First-principles data

PET-OMat-S (machine-learned potential) gives BaO2 (barium peroxide) (Cmcm, no. 63) (remark: doubtful: it relaxed to a cell whose proportions differ from the given one's by over 8%) a mean atomic volume of 22 A^3/atom. Measurements on BaO2 (I4/mmm) find a volume of 16.33 Å³/atom (diffraction).
PBE+D3(BJ) gives Sn2S3Se (P3m1, no. 156) an electron effective mass m* of 0.34 m0.
rSCAN gives a freestanding sheet of Co2AsI (lattice parameters set to Fe2AsI values) (remark: doubtful) a vacuum work function of 4.8 eV.
GGA-PBEsol predicts that LuScO3 (lutetium scandate) (P3m1, no. 156) has an E_form of -3.7 eV atom⁻¹.
rev-vdW-DF2 gives ZrPdS4 (P2/m, no. 10) an avg. NN distance at the S site (3 neighbors) of 2.500 angstrom.
GGA-PBE predicts that Na2HgO2 (I4/mmm, no. 139) (+0.8% isotropic strain within the (001) plane) has a (001) out-of-plane strain of -0.206 %.
MACE-MPA-0 (machine-learned potential) gives SiO2 (Ima2) (+1.5% biaxial strain in the (100) plane) a mean atomic volume of 19 A^3/atom. Experimentally, unstrained SiO2 (P3121) has a volume of 12.58 Å³/atom (diffraction).
HSEsol predicts that Al2PCl2Br (P2/m, no. 10) (under +1.5% shear between [001] and [010]) (remark: doubtful: the cell may not be fully relaxed) has a computed band-gap energy of 2.7 eV.
PBE+D3(BJ) gives 3R-WS2 (R3m) (+2.4% shear strain between [1-100] and [0001]) an elastic strain energy of 0.775 meV atom⁻¹ and a shear stress τ of 0.615 GPa.
MACE-MPA-0 (machine-learned potential) predicts that CoCuAl2 (P4/mmm, no. 123) has a mean atomic volume of 12 A^3/atom.
r²SCAN predicts that fluorite-type lutetium dihydride has a mean atomic volume of 10 A^3/atom. In experiments on it, the volume is 10.62 Å³/atom (diffraction).
SCAN gives γ-TiCu an average DOS within approximately ±0.2 eV of the Fermi level of 0.576 states/eV per atom and a Fermi-surface average of v_F of 3.729 10⁵ m/s.
GGA-PBEsol predicts that CdZn3O4 (Pm) (+1% uniaxial strain along [010]) has a computed band-gap energy of 0.3 eV. Measurements on CdZn3O4 (alloy, P63mc) find a band gap of 2.46 eV (film, near-band-edge luminescence).
rev-vdW-DF2 predicts that AlBN2 (Pmmn) (remark: doubtful) has a harmonic mean of the directional hole effective masses of 1.039 m0.
GGA-PBEsol gives Pd3Cd7 (Im-3m, no. 229) a mean atomic volume of 20 A^3/atom.
TPSS predicts that KCoNiIn9 (P-6m2, no. 187) (remark: doubtful: the k-mesh, or the interpolation on it, may be too coarse) has an average DOS within approximately ±0.4 eV of the Fermi level of 0.320 states/eV per atom.